* CaTi2O4-type magnesium chromite: r2SCAN+U B$_{0}$ 202 GPa; vs expt.: bulk modulus 185.4 GPa (with its pressure derivative fixed at 4, by x-ray diffraction under pressure)